compound & symmetry & case & observed & method & remark & result \\
\hline
hexagonal GaN & - & [0001] axis strained uniaxially by -1% & - & DFT (PBE) & - & strain-induced change in total energy 1.195 meV per atom; axial stress under uniaxial loading (tensile positive) -3.289 GPa \\
In1 N6 Sc5 & No. 8 & - & - & rev-vdW-DF2 & - & calculated E$_{gap}$ 1.12 eV \\
Co2 Ni1 Se4 & No. 227 & biaxially strained by -1% in the (001) plane & - & PET-OMat-S (machine-learned potential) & - & strain-induced change in total energy 1.696 meV per atom; mean biaxial stress (tension positive) -1.629 GPa \\
CuGe2SnTe5 & P3m1 & - & - & DFT (PBE) & doubtful: it includes the strain energy of another functional's geometry & enthalpy of formation -0.06 eV per atom \\
Ge1 O8 Zr3 & No. 38 & - & - & r2SCAN meta-GGA & doubtful & directionally averaged hole effective mass (harmonic mean) 1.779 m_0 \\
Pt3 S1 Se7 Ti1 & No. 6 & under 2 GPa & - & r²SCAN+D3(BJ) & - & density of states within about 0.4 eV of the Fermi energy 0.197 states/eV per atom \\
Na1 O6 Si2 Y1 & No. 123 & under 4 GPa & - & HSE06@PBE & - & calculated E$_{gap}$ 6.26 eV \\
Pt1 W1 & No. 51 & - & - & PBE+SOC & - & density of states within about 0.2 eV of the Fermi energy 0.667 states/eV per atom; ⟨v$_{F}$⟩ 3.798 10⁵ m/s \\
CdHgZnSe3 & C222 & - & - & Stillinger-Weber (force field) & - & K$_{0}$ 57 GPa \\
As4 Cd1 Ge1 P2 & No. 187 & under 12 GPa & - & PET-OMAD-S (machine-learned potential) & - & volume 16.8 Å^3/atom \\
Cl6 Pt1 Rb2 Zn1 & No. 164 & - & - & r2SCAN meta-GGA & doubtful: a missing or small moment may come from starting with too little spin, or none & density of states within about 0.2 eV of the Fermi energy 0.767 states/eV per atom \\
Cd1 Cu3 Ge4 O8 & No. 6 & - & - & DFT (PBEsol) & - & density of states within about 0.4 eV of the Fermi energy 0.474 states/eV per atom \\
Ag2HgSi & F-43m & - & - & PET-MAD-S 1.6 (machine-learned potential) & - & volume 18.6 Å^3/atom \\
Ag3 Au3 Sb2 & No. 160 & - & - & PET-OMat-S (machine-learned potential) & - & volume 20.1 Å^3/atom \\
rhombohedral LaGaO$_{3}$ & No. 167 & - & LaGaO3 (Pnma): band gap 4.4 eV & PBE+U & - & calculated minimum vertical band gap 3.467 eV \\
fluorite-type PtGa$_{2}$ & - & in the PtAl$_{2}$ lattice & - & DFT (PBEsol) & - & single-crystal elastic constant C44 29.83 GPa \\